| Crystal | Space group | Theory | Result | experiment |
|---|---|---|---|---|
| SrCaFe2O6 | Pmn21 | DFT (r2SCAN) | formation energy -2.26 eV per atom | - |
| ThCr2Si2-type LaCo2P2 | - | DFT (PBE) | volume 16.0 Å³ per atom | - |
| Ga2(HPO3)3·H2O | P1, No. 1 | DFT (PBE) | net magnetic moment 0.00 μB per atom | - |
| SbPO2F4 | C2, No. 5 | r2SCAN+D4 | volume 15.0 Å³ per atom | - |
| LiHCl2 | Pnnm, No. 58 | optB86b-vdW | net magnetic moment 0.00 μB per atom | - |
| K2HfCd3As4 | C222, No. 21 | r2SCAN+rVV10 | net magnetic moment 0.00 μB per atom | - |
| KCo3O4 | Pmn21 | r2SCAN+U | largest atomic moment 2.76 μB; magnetisation 0.22 T; lead of parallel spins over the best other order -87.7 meV per magnetic atom | - |
| lanthanum nickel manganese oxide | Fm-3m, No. 225 | DFT (PBE) | largest atomic moment 2.55 μB; magnetisation 0.50 T; lead of parallel spins over the best other order 60 meV per magnetic atom | La2NiMnO6 (P21/c): net moment = 0.495 μB/atom (roughly, at 5 K, from the saturation magnetisation, on a polycrystal); La2NiMnO6 (double perovskite): ordered moment = 3 μB (ceramic, for Mn, neutron diffraction) |